Relaxed structures from a DFT study of interstitial Au in YOF (R-3m)

They can include metastable forms and reference structures, such as a clean host or a free molecule. Learned potentials proposed many of the starting structures, and made any amorphous part.

A periodic cell (AuF22O22Y22, charge +5), relaxed in DD-RSH-CAM with forces of up to 0.14 eV/Å left:
67
Lattice="7.5924 -6.5752 0 -7.5924 -2.1917 6.2998 -1.8981 -7.6711 -6.2998" pbc="T T T"
F -0.174 -8.846 -5.592
Y 3.785 -13.109 -4.584
Y 1.762 -10.017 -4.502
Y -1.971 -9.852 -4.505
Y -0.205 -6.676 -4.489
O 3.771 -10.794 -4.028
O -0.082 -10.97 -3.933
O -1.988 -7.688 -3.929
O 6.032 -10.132 -2.605
O -3.812 -6.463 -2.39
O 0.007 -13.126 -2.279
O 1.842 -9.826 -2.293
O 0.07 -6.579 -2.304
O -1.996 -9.829 -2.239
O -5.652 -9.824 -2.018
Y -3.736 -11.112 -1.895
Y 1.912 -14.061 -1.85
Y 3.663 -10.984 -1.746
Y -0.061 -10.924 -1.71
Y 1.91 -7.697 -1.701
Y -1.958 -7.647 -1.687
Y 5.712 -7.477 -1.668
Y 0.215 -4.539 -1.381
F 4.072 -8.891 -0.908
F -1.922 -12.095 -0.778
F -0.141 -2.293 -0.782
F -5.685 -12.172 -0.676
F 1.93 -12.024 -0.707
F -0.032 -8.794 -0.668
F -1.868 -5.417 -0.724
F -7.672 -8.822 -0.611
F 1.969 -5.527 -0.58
F -3.931 -8.145 -0.426
Au -5.691 -9.767 -0.008
F -3.64 -10.659 0.408
F 2.014 -7.802 0.55
F -3.808 -4.342 0.623
F 5.69 -7.614 0.669
F -1.843 -14.16 0.829
F -0.008 -11.077 0.792
F -1.811 -7.675 0.756
F 0.028 -4.397 0.794
F 3.791 -4.402 0.774
F -6.431 -7.249 1.184
Y -2.123 -11.889 1.414
Y 3.832 -8.736 1.626
Y 0.042 -8.781 1.727
Y -1.848 -5.515 1.706
Y -5.52 -5.342 1.692
Y -3.636 -8.65 1.84
Y 1.91 -5.497 1.799
O -5.689 -9.86 2.02
O 1.991 -9.804 2.342
O 0.077 -6.629 2.271
O 3.802 -6.623 2.3
O -3.759 -6.522 2.283
O -1.962 -3.292 2.252
O -1.913 -9.898 2.379
O -8.294 -6.273 2.891
O -1.855 -5.55 3.933
O 0.004 -8.778 3.992
O -3.826 -8.733 4.032
O -5.757 -5.564 3.954
Y 0.049 -6.593 4.505
Y -5.843 -3.396 4.508
Y -3.774 -6.553 4.554
F -1.858 -7.618 5.609

A periodic cell (AuF22O22Y22, charge +4, net moment 1 μB), relaxed in DD-RSH-CAM:
67
Lattice="7.5924 -6.5752 0 -7.5924 -2.1917 6.2998 -1.8981 -7.6711 -6.2998" pbc="T T T"
F 2.006 -12.019 -5.56
F -0.003 -8.75 -5.644
Y 1.771 -9.881 -4.821
Y 3.792 -13.217 -4.556
Y -1.884 -9.885 -4.543
O 0.067 -10.923 -3.966
O 3.834 -10.592 -4.001
O -1.872 -7.672 -3.993
Au 3.809 -8.773 -3.161
O -3.791 -6.507 -2.358
O -0.004 -13.145 -2.323
O -5.695 -9.859 -2.274
O -1.886 -9.88 -2.305
O 2.216 -9.654 -2.323
O 3.785 -6.954 -2.321
O 0.018 -6.557 -2.305
O 5.657 -9.851 -2.227
Y -3.793 -10.951 -1.798
Y -0.046 -10.995 -1.753
Y -5.725 -7.674 -1.78
Y -1.888 -7.686 -1.783
Y 0.054 -4.386 -1.733
Y 3.858 -11.1 -1.483
Y 5.847 -7.665 -1.501
Y 1.753 -7.573 -1.538
F 0.056 -8.832 -0.757
F -3.781 -8.638 -0.784
F -1.818 -12.092 -0.73
F 1.865 -11.94 -0.732
F -7.648 -8.749 -0.702
F -1.864 -5.535 -0.654
F 2.023 -5.467 -0.728
F 0.03 -2.22 -0.677
F 3.896 -8.832 -0.455
F -3.87 -10.904 0.434
F -5.702 -7.628 0.633
F -1.997 -14.27 0.707
F -0.029 -10.906 0.736
F -1.839 -7.798 0.711
F 1.844 -7.645 0.709
F 0.082 -4.413 0.68
F 5.792 -7.614 0.751
F -3.785 -4.524 0.763
Y -1.726 -12.165 1.517
Y -3.832 -8.638 1.461
Y -7.62 -8.777 1.712
Y 0.072 -8.742 1.732
Y 3.82 -8.786 1.776
Y -5.678 -5.477 1.761
Y -1.841 -5.488 1.759
Y 1.92 -5.476 1.759
O -5.63 -9.887 2.206
O -2.19 -10.084 2.302
O 1.913 -9.857 2.283
O -3.775 -6.655 2.336
O -7.584 -6.605 2.284
O 0.03 -6.593 2.302
O 3.81 -6.589 2.281
O -1.872 -3.303 2.253
O -0.04 -8.814 3.945
O -5.694 -5.491 3.972
O -1.886 -5.477 3.997
Y 0.004 -6.591 4.519
Y -3.766 -6.52 4.534
Y -5.682 -3.277 4.521
F -1.979 -7.718 5.539
F -3.867 -4.453 5.527

A periodic cell (AuF22O22Y22, charge +3), relaxed in DD-RSH-CAM with forces of up to 0.11 eV/Å left:
67
Lattice="7.5924 -6.5752 0 -7.5924 -2.1917 6.2998 -1.8981 -7.6711 -6.2998" pbc="T T T"
F 0.009 -8.702 -5.574
Y 1.67 -9.981 -4.661
Y 3.764 -13.208 -4.576
Y -1.949 -9.864 -4.562
O -0.108 -11 -4.044
O 3.735 -10.589 -3.981
O -1.928 -7.649 -4.033
O 2.172 -7.914 -3.94
Au 3.797 -8.767 -3.152
O 5.422 -9.62 -2.364
O 0.053 -6.615 -2.362
O -3.833 -6.505 -2.394
O 0.01 -13.156 -2.33
O -5.693 -9.875 -2.26
O -1.927 -9.824 -2.317
O 3.859 -6.946 -2.323
O 1.749 -9.973 -2.185
Y -0.082 -10.987 -1.752
Y -3.793 -10.931 -1.766
Y -5.724 -7.684 -1.771
Y -1.922 -7.638 -1.793
Y 0.094 -4.444 -1.712
Y 3.662 -11.082 -1.526
Y 1.738 -7.757 -1.543
F -1.884 -5.357 -0.873
F -3.809 -8.598 -0.754
F 1.984 -5.534 -0.769
F -5.712 -12.098 -0.652
F -1.842 -12.097 -0.723
F -0.008 -2.257 -0.729
F 1.931 -12.228 -0.6
F -7.596 -8.685 -0.634
F -0.089 -8.728 -0.639
F 3.627 -8.918 -0.476
F -3.622 -10.807 0.473
F 0.092 -10.998 0.635
F 5.715 -7.627 0.649
F -1.929 -7.497 0.596
F 0.006 -4.466 0.631
F 1.845 -7.629 0.719
F 3.836 -4.4 0.749
F -1.982 -14.192 0.765
F -3.782 -4.552 0.75
F -5.706 -7.793 0.869
Y -1.736 -11.969 1.54
Y -3.659 -8.643 1.523
Y -7.684 -8.706 1.708
Y 0.084 -8.738 1.748
Y 3.796 -8.793 1.763
Y -5.667 -5.512 1.79
Y -1.866 -5.467 1.768
Y 1.875 -5.516 1.752
O -1.746 -9.752 2.181
O 1.93 -9.901 2.313
O -0.008 -6.57 2.327
O 3.8 -6.616 2.287
O -1.897 -3.276 2.256
O -3.757 -6.646 2.391
O -7.643 -6.535 2.359
O 0.11 -8.725 4.04
O -5.662 -5.5 4.03
O -1.899 -5.438 4.009
Y 0.026 -6.539 4.544
Y -3.762 -6.517 4.573
Y -5.641 -3.286 4.558
Y -1.669 -9.745 4.657
F -1.936 -7.654 5.547

A periodic cell (AuF22O22Y22, charge +2, net moment 1 μB), relaxed in DD-RSH-CAM:
67
Lattice="7.5924 -6.5752 0 -7.5924 -2.1917 6.2998 -1.8981 -7.6711 -6.2998" pbc="T T T"
F 0.015 -8.604 -5.674
Y 3.789 -13.122 -4.552
Y -2.057 -9.761 -4.512
Y 2.04 -9.756 -4.506
O -0.009 -10.93 -4.293
O 3.81 -10.922 -3.998
O -1.93 -7.647 -3.995
O 1.923 -7.639 -3.978
O 0.006 -13.063 -2.328
O -1.867 -9.875 -2.324
O 1.844 -9.879 -2.318
O 5.674 -9.874 -2.319
O -5.699 -9.831 -2.312
O -3.813 -6.551 -2.308
O -0.03 -6.581 -2.336
Y 5.696 -7.675 -1.763
Y -0.146 -4.463 -1.807
Y 3.779 -10.953 -1.737
Y -3.798 -10.948 -1.74
Y -0.015 -10.936 -1.682
Y -1.916 -7.665 -1.738
Y 1.891 -7.665 -1.738
Y -5.671 -7.642 -1.74
F -7.594 -8.672 -0.761
F -1.919 -12.041 -0.692
F 1.9 -12.041 -0.653
F -3.779 -8.766 -0.721
F 3.771 -8.763 -0.725
F -0.014 -8.733 -0.693
F -1.94 -5.502 -0.741
F -5.57 -12 -0.643
F 1.882 -5.611 -0.65
F -0.105 -2.116 -0.647
Au 1.896 -3.272 -0.008
F -0.006 -10.948 0.638
F -0.119 -4.427 0.633
F 3.887 -4.447 0.637
F -1.876 -14.226 0.711
F -3.758 -10.907 0.727
F -5.685 -7.679 0.68
F 1.896 -7.736 0.741
F -1.92 -7.644 0.706
F 5.631 -7.639 0.718
F -3.781 -4.374 0.678
Y -1.886 -12.035 1.722
Y -0.028 -8.77 1.725
Y 3.786 -8.776 1.724
Y -7.59 -8.746 1.724
Y -3.783 -8.747 1.724
Y -5.683 -5.476 1.668
Y -1.9 -5.465 1.725
Y 1.9 -5.638 1.79
O -1.886 -9.861 2.292
O 1.888 -9.921 2.31
O 0.001 -6.585 2.299
O 3.786 -6.59 2.316
O -7.542 -6.532 2.304
O -3.832 -6.538 2.311
O -1.926 -3.267 2.315
O -3.768 -8.766 3.98
O 0.005 -8.73 3.972
O -1.874 -5.475 3.968
O -5.69 -5.475 4.276
Y -3.642 -6.652 4.499
Y -5.701 -3.102 4.493
Y 0.006 -6.54 4.56
F -1.84 -7.673 5.567

A periodic cell (AuF22O22Y22, charge +1), relaxed in DD-RSH-CAM:
67
Lattice="7.5924 -6.5752 0 -7.5924 -2.1917 6.2998 -1.8981 -7.6711 -6.2998" pbc="T T T"
F 0.017 -8.499 -5.656
Y 3.792 -13.135 -4.547
Y -2.035 -9.775 -4.548
Y 2.023 -9.773 -4.546
O -0.008 -10.927 -4.251
O 3.812 -10.92 -4.002
O -1.925 -7.656 -3.993
O 1.927 -7.647 -3.978
O 0.001 -13.059 -2.343
O -1.861 -9.866 -2.333
O 1.853 -9.889 -2.331
O 5.668 -9.877 -2.32
O -5.703 -9.829 -2.306
O -3.823 -6.558 -2.316
O -0.036 -6.573 -2.334
Y -3.782 -10.939 -1.752
Y 1.892 -7.677 -1.751
Y 5.691 -7.663 -1.768
Y -0.13 -4.443 -1.767
Y 3.778 -10.955 -1.746
Y -0.011 -10.938 -1.722
Y -1.916 -7.666 -1.747
Y -5.689 -7.639 -1.746
F -7.594 -8.64 -0.776
F -1.969 -5.514 -0.761
F -5.469 -11.957 -0.668
F -1.915 -12.041 -0.699
F 1.898 -12.046 -0.652
F -3.78 -8.76 -0.72
F 3.77 -8.767 -0.729
F -0.011 -8.734 -0.704
F 1.881 -5.709 -0.672
F -0.208 -2.071 -0.666
Au 1.895 -3.27 -0.008
F -0.003 -10.943 0.636
F -1.874 -14.224 0.717
F -3.732 -10.891 0.745
F -5.689 -7.678 0.692
F -1.919 -7.648 0.707
F 5.605 -7.622 0.741
F -0.208 -4.486 0.658
F 3.977 -4.507 0.66
F -3.786 -4.374 0.687
F 1.898 -7.764 0.752
Y -1.886 -12.032 1.729
Y -0.009 -8.774 1.732
Y 3.783 -8.771 1.74
Y -7.591 -8.729 1.739
Y -3.784 -8.745 1.734
Y -5.688 -5.474 1.709
Y -1.913 -5.476 1.735
Y 1.897 -5.609 1.751
O -1.876 -9.854 2.299
O 1.894 -9.922 2.323
O 0.009 -6.594 2.296
O 3.765 -6.591 2.324
O -7.552 -6.52 2.318
O -3.838 -6.546 2.321
O -1.925 -3.26 2.316
O -3.771 -8.758 3.979
O 0.023 -8.734 3.968
O -1.873 -5.482 3.963
O -5.692 -5.473 4.233
Y -3.665 -6.636 4.535
Y 0.012 -6.545 4.543
Y -5.696 -3.129 4.531
F -1.815 -7.684 5.544

A periodic cell (AuF22O22Y22, net moment 1 μB), relaxed in DD-RSH-CAM with forces of up to 0.16 eV/Å left:
67
Lattice="7.5924 -6.5752 0 -7.5924 -2.1917 6.2998 -1.8981 -7.6711 -6.2998" pbc="T T T"
F 0.012 -8.514 -5.623
Y 3.796 -13.147 -4.539
Y -1.984 -9.801 -4.514
Y 1.977 -9.805 -4.513
O 3.807 -10.933 -3.989
O -1.916 -7.658 -3.98
O 1.918 -7.655 -3.98
O -0.005 -10.932 -3.943
O -0.01 -13.119 -2.29
O 1.906 -9.862 -2.282
O 5.677 -9.863 -2.328
O -5.705 -9.834 -2.31
O -1.9 -9.839 -2.278
O -3.817 -6.567 -2.305
O -0.025 -6.565 -2.335
Y 1.901 -7.672 -1.751
Y 5.69 -7.649 -1.776
Y -0.084 -4.414 -1.802
Y 3.796 -10.952 -1.741
Y -3.789 -10.938 -1.749
Y -0.003 -10.943 -1.725
Y -5.704 -7.652 -1.736
Y -1.909 -7.654 -1.738
F -7.605 -8.688 -0.759
F -1.951 -5.501 -0.763
F -1.919 -12.046 -0.695
F 1.898 -12.048 -0.68
F -5.472 -11.948 -0.685
F -3.805 -8.756 -0.696
F 0.009 -8.735 -0.704
F 3.806 -8.742 -0.711
F 1.879 -5.705 -0.694
F -0.21 -2.047 -0.686
Au 1.897 -3.274 -0.008
F -1.911 -14.246 0.696
F -0.006 -10.94 0.665
F -5.707 -7.677 0.69
F -1.895 -7.656 0.679
F 1.907 -7.723 0.743
F -0.22 -4.465 0.677
F 3.997 -4.512 0.67
F -3.781 -4.367 0.679
F -3.745 -10.909 0.75
F 5.628 -7.616 0.763
Y -1.903 -12.035 1.726
Y -3.789 -8.758 1.723
Y 0.005 -8.761 1.722
Y -7.6 -8.74 1.736
Y 3.79 -8.75 1.737
Y -5.695 -5.469 1.71
Y -1.909 -5.475 1.733
Y 1.897 -5.557 1.788
O 1.903 -9.868 2.274
O -1.881 -9.844 2.291
O -3.799 -6.574 2.263
O 0.007 -6.582 2.296
O 3.767 -6.575 2.336
O -7.604 -6.549 2.267
O -1.917 -3.259 2.324
O -5.693 -5.48 3.928
O -3.784 -8.754 3.966
O 0.025 -8.743 3.951
O -1.883 -5.483 3.96
Y -3.715 -6.612 4.499
Y 0.001 -6.567 4.547
Y -5.698 -3.184 4.496
F -1.835 -7.701 5.521

A periodic cell (AuF22O22Y22, charge -1), relaxed in DD-RSH-CAM with forces of up to 0.25 eV/Å left:
67
Lattice="7.5924 -6.5752 0 -7.5924 -2.1917 6.2998 -1.8981 -7.6711 -6.2998" pbc="T T T"
F -0.092 -8.616 -5.568
F 1.995 -12.179 -5.466
Y 1.774 -10.056 -4.729
Y -1.849 -9.961 -4.612
Y 3.772 -13.238 -4.539
O 3.797 -11.022 -4.064
O -1.96 -7.754 -4.036
O 1.904 -14.316 -3.86
O -0.053 -11.061 -3.827
O -0.04 -6.635 -2.468
O 1.889 -10.046 -2.407
O 5.601 -9.868 -2.389
O -1.879 -9.883 -2.272
O -3.781 -6.623 -2.287
O -5.701 -9.95 -2.237
O 0.01 -13.219 -2.092
Y 1.918 -7.932 -2.036
Y -0.118 -4.339 -1.922
Y -3.756 -10.994 -1.772
Y 3.78 -11.026 -1.805
Y -1.866 -7.706 -1.796
Y 5.642 -7.7 -1.787
Y -0.012 -10.987 -1.66
Y -5.664 -7.773 -1.662
F -5.483 -12.114 -0.783
F 0.109 -8.793 -0.767
F 3.704 -8.818 -0.8
F -1.87 -5.485 -0.779
F -0.181 -2.243 -0.783
F -1.911 -12.1 -0.682
F 1.947 -12.093 -0.672
F -7.587 -8.825 -0.712
F -3.779 -8.785 -0.7
Au 1.789 -5.729 -0.567
F 1.983 -3.062 0.036
F -3.745 -10.975 0.642
F -1.811 -7.693 0.637
F 5.579 -7.699 0.65
F -1.94 -14.343 0.65
F 0.027 -10.945 0.668
F -5.699 -7.724 0.707
F -3.758 -4.384 0.665
F -0.144 -4.383 0.809
F 1.935 -7.878 0.984
Y -1.973 -12.07 1.672
Y -7.641 -8.8 1.672
Y -3.762 -8.825 1.665
Y -5.683 -5.512 1.68
Y -1.842 -5.505 1.71
Y 0.063 -8.82 1.789
Y 3.777 -8.831 1.811
O -5.685 -9.999 2.135
Y 1.929 -5.535 2.071
O -1.872 -9.892 2.243
O -7.667 -6.569 2.187
O -3.745 -6.606 2.207
O -1.898 -3.295 2.319
O 1.913 -9.986 2.367
O 0.032 -6.631 2.379
O -3.79 -8.833 3.848
O -5.708 -5.586 3.843
O -1.842 -5.521 3.943
O 0.004 -8.851 4.029
Y -3.745 -6.573 4.418
Y -0.017 -6.679 4.605
Y -5.699 -3.479 4.644
F -1.945 -7.712 5.529

A periodic cell (AuF22O22Y22, net moment 1 μB), relaxed in HSE06:
67
Lattice="7.5924 -6.5752 0 -7.5924 -2.1917 6.2998 -1.8981 -7.6711 -6.2998" pbc="T T T"
F 1.966 -12.035 -5.56
F 0.008 -8.786 -5.618
Y 3.801 -13.15 -4.573
Y 1.918 -9.878 -4.576
Y -1.891 -9.848 -4.555
O 0.028 -10.963 -3.993
O 3.826 -10.962 -4.014
O -1.898 -7.663 -4.028
O 1.905 -7.695 -4.031
O 0.011 -6.593 -2.374
O 0.021 -13.176 -2.289
O -5.706 -9.873 -2.296
O -1.911 -9.873 -2.324
O 1.914 -9.875 -2.335
O 5.731 -9.87 -2.336
O -3.798 -6.598 -2.33
Y 0.007 -10.99 -1.76
Y 3.797 -10.957 -1.777
Y -1.964 -7.713 -1.792
Y 1.98 -7.733 -1.794
Y 0.021 -4.312 -1.789
Y -3.798 -10.96 -1.737
Y -5.68 -7.684 -1.741
Y 5.707 -7.683 -1.75
F -3.838 -8.802 -0.752
F 3.864 -8.819 -0.765
F 0.005 -2.137 -0.757
F -5.69 -12.069 -0.696
F 1.921 -12.052 -0.71
F -1.884 -12.048 -0.702
F 0.012 -9.018 -0.697
F -7.587 -8.766 -0.686
F -2.106 -5.379 -0.696
F 2.111 -5.352 -0.694
Au 0.01 -6.583 -0.008
F -1.892 -14.252 0.677
F -3.78 -10.962 0.681
F 0.013 -11.031 0.744
F -2.091 -7.807 0.687
F 2.123 -7.79 0.68
F -5.671 -7.679 0.683
F 5.688 -7.692 0.693
F -3.844 -4.344 0.75
F -0.005 -4.149 0.684
Y -1.878 -12.07 1.728
Y -7.579 -8.779 1.709
Y -3.801 -8.788 1.743
Y -5.689 -5.48 1.736
Y -0.002 -8.854 1.777
Y 3.81 -8.783 1.765
Y 1.986 -5.453 1.777
Y -1.961 -5.431 1.78
O -1.886 -9.895 2.305
O 1.88 -9.871 2.322
O -7.574 -6.603 2.283
O -3.795 -6.572 2.312
O 3.819 -6.569 2.314
O -1.902 -3.287 2.325
O 0.008 -6.572 2.36
O -3.779 -8.784 3.975
O 0.001 -8.753 4.003
O -5.689 -5.462 3.981
O -1.888 -5.47 4.016
Y -3.773 -6.569 4.544
Y 0.005 -6.575 4.577
Y -5.696 -3.287 4.561
F -1.9 -7.683 5.597

A periodic cell (AuF22O22Y22, net moment 1 μB), relaxed in DD-RSH-CAM with forces of up to 0.13 eV/Å left:
67
Lattice="7.5924 -6.5752 0 -7.5924 -2.1917 6.2998 -1.8981 -7.6711 -6.2998" pbc="T T T"
F -0.003 -8.787 -5.615
F 1.965 -12.034 -5.549
Y 3.807 -13.152 -4.574
Y -1.898 -9.859 -4.559
Y 1.914 -9.873 -4.584
O 0.028 -10.964 -3.989
O 3.822 -10.96 -4.01
O -1.897 -7.669 -4.03
O 1.906 -7.694 -4.03
O 0.012 -6.597 -2.382
O 0.019 -13.166 -2.286
O -5.705 -9.873 -2.3
O -1.908 -9.873 -2.329
O 1.926 -9.873 -2.343
O 5.731 -9.864 -2.343
O -3.803 -6.599 -2.331
Y 0.016 -10.977 -1.756
Y 3.805 -10.962 -1.773
Y -1.971 -7.718 -1.8
Y 1.984 -7.735 -1.799
Y 0.018 -4.304 -1.802
Y -3.795 -10.96 -1.731
Y -5.687 -7.683 -1.737
Y 5.702 -7.683 -1.744
F -3.841 -8.802 -0.763
F 3.863 -8.822 -0.78
F 0.002 -2.135 -0.761
F -5.692 -12.069 -0.695
F -1.873 -12.049 -0.706
F 1.923 -12.048 -0.708
F 0.017 -9.016 -0.697
F -7.587 -8.773 -0.686
F -2.107 -5.38 -0.694
F 2.11 -5.351 -0.694
Au 0.011 -6.583 -0.008
F -1.892 -14.25 0.675
F -3.779 -10.961 0.68
F 0.015 -11.031 0.747
F -2.089 -7.808 0.686
F 2.127 -7.789 0.679
F -5.669 -7.678 0.683
F 5.689 -7.693 0.693
F -0.009 -4.15 0.683
F -3.845 -4.345 0.764
Y -1.883 -12.071 1.723
Y -7.581 -8.776 1.704
Y -3.797 -8.783 1.738
Y -5.687 -5.479 1.733
Y 0 -8.861 1.787
Y 3.808 -8.78 1.761
Y -1.965 -5.431 1.784
Y 1.989 -5.449 1.785
O -1.884 -9.897 2.312
O 1.881 -9.875 2.328
O -7.573 -6.597 2.275
O -3.797 -6.565 2.316
O 3.821 -6.568 2.317
O -1.908 -3.293 2.33
O 0.007 -6.569 2.368
O -3.78 -8.79 3.969
O -0.002 -8.762 4.01
O -5.691 -5.459 3.976
O -1.886 -5.472 4.015
Y -3.777 -6.572 4.547
Y 0.009 -6.582 4.58
Y -5.692 -3.287 4.564
F -1.904 -7.68 5.601

A periodic cell (AuF22O22Y22, charge +4, atomic moments summing to 0.9 μB), relaxed in r2SCAN:
67
Lattice="7.5924 -6.5752 0 -7.5924 -2.1917 6.2998 -1.8981 -7.6711 -6.2998" pbc="T T T"
F 0.024 -8.704 -5.592
Y 1.734 -9.955 -4.767
Y 3.784 -13.184 -4.538
Y -1.906 -9.87 -4.543
O -0.002 -10.956 -4.007
O 3.783 -10.641 -3.977
O 2.162 -7.843 -3.968
O -1.889 -7.641 -4.004
Au 3.809 -8.762 -3.139
O 0.015 -13.133 -2.302
O -1.877 -9.845 -2.293
O 5.456 -9.681 -2.312
O 3.834 -6.883 -2.302
O 0.067 -6.585 -2.323
O -3.795 -6.509 -2.325
O -5.692 -9.864 -2.247
O 1.949 -9.847 -2.226
Y -3.782 -10.939 -1.769
Y -1.884 -7.664 -1.768
Y -0.015 -10.967 -1.746
Y -5.724 -7.678 -1.746
Y 0.078 -4.406 -1.702
Y 3.756 -11.1 -1.469
Y 1.768 -7.652 -1.483
Y 5.883 -7.568 -1.512
F -3.783 -8.645 -0.761
F -5.724 -12.099 -0.717
F -1.824 -12.073 -0.743
F -0.017 -8.773 -0.659
F -7.623 -8.723 -0.658
F 1.991 -5.496 -0.71
F -1.849 -5.402 -0.74
F 0.002 -2.244 -0.687
F 1.884 -12.102 -0.629
F 3.744 -8.814 -0.474
F -3.72 -10.901 0.494
F -1.858 -7.613 0.648
F -1.968 -14.221 0.731
F 0.041 -10.941 0.677
F 5.748 -7.616 0.737
F 0.052 -4.421 0.676
F 3.865 -4.388 0.725
F -5.719 -7.739 0.76
F 1.848 -7.644 0.763
F -3.783 -4.494 0.779
Y -1.744 -12.063 1.502
Y -3.732 -8.615 1.487
Y -7.647 -8.734 1.72
Y 0.04 -8.75 1.764
Y 3.805 -8.776 1.789
Y -5.683 -5.476 1.786
Y -1.844 -5.464 1.765
Y 1.9 -5.494 1.769
O -1.925 -9.868 2.245
O 1.902 -9.871 2.313
O -7.635 -6.553 2.341
O -3.773 -6.631 2.345
O 0.008 -6.583 2.321
O 3.814 -6.585 2.301
O -1.879 -3.279 2.265
O 0.027 -8.761 4.025
O -5.679 -5.5 4.023
O -1.892 -5.46 4.016
Y 0.021 -6.551 4.549
Y -3.76 -6.532 4.558
Y -5.662 -3.272 4.561
F -1.942 -7.656 5.594

A periodic cell (AuF22O22Y22, charge +2, atomic moments summing to 0.9 μB), relaxed in r2SCAN with forces of up to 0.14 eV/Å left:
67
Lattice="7.5924 -6.5752 0 -7.5924 -2.1917 6.2998 -1.8981 -7.6711 -6.2998" pbc="T T T"
F -0.049 -8.74 -5.586
Y -1.894 -9.875 -4.572
Y 3.809 -13.307 -4.51
Y 1.756 -9.769 -4.512
O 3.802 -10.941 -4.244
O -0.018 -10.948 -3.98
O -1.892 -7.69 -3.981
O 1.885 -7.648 -3.989
O 0.037 -13.147 -2.308
O 1.947 -9.876 -2.308
O 5.65 -9.883 -2.304
O -5.68 -9.83 -2.303
O -1.888 -9.834 -2.294
O -0.002 -6.561 -2.288
O -3.78 -6.507 -2.309
Y -3.79 -10.786 -1.778
Y 3.795 -10.95 -1.669
Y 0.02 -10.945 -1.725
Y 1.896 -7.67 -1.714
Y 5.698 -7.678 -1.727
Y -5.68 -7.642 -1.716
Y -1.864 -7.648 -1.721
Y -0.009 -4.384 -1.716
F 1.894 -12.046 -0.674
F -7.523 -8.777 -0.703
F 0.026 -8.772 -0.698
F -3.788 -8.68 -0.717
F 3.795 -8.75 -0.67
F 1.86 -5.504 -0.711
F -0.011 -2.19 -0.704
F -5.793 -11.982 -0.649
F -1.758 -11.991 -0.642
F -1.892 -5.467 -0.646
Au -3.785 -13.142 0.005
F -1.785 -14.316 0.658
F 0.06 -10.918 0.726
F -3.779 -10.807 0.657
F -5.663 -7.658 0.718
F -1.877 -7.673 0.683
F 1.889 -7.656 0.707
F 5.705 -7.741 0.73
F -3.789 -4.384 0.658
F 0.022 -4.378 0.686
F 3.68 -4.433 0.661
Y 0.019 -8.752 1.728
Y 3.778 -8.777 1.732
Y -3.782 -8.745 1.741
Y -5.667 -5.465 1.73
Y -1.878 -5.473 1.682
Y 1.898 -5.478 1.737
Y -1.745 -11.956 1.791
Y -7.579 -8.751 1.754
O 1.915 -9.863 2.302
O -1.867 -9.834 2.318
O -7.563 -6.552 2.308
O 3.806 -6.592 2.306
O -3.733 -6.54 2.318
O -0.029 -6.546 2.321
O -1.896 -3.339 2.32
O -3.811 -8.783 3.994
O 0.031 -8.775 4.002
O -5.707 -5.49 4.002
O -1.881 -5.479 4.255
Y -3.929 -6.659 4.523
Y 0.162 -6.654 4.524
Y -5.688 -3.289 4.56
F -1.908 -7.806 5.652
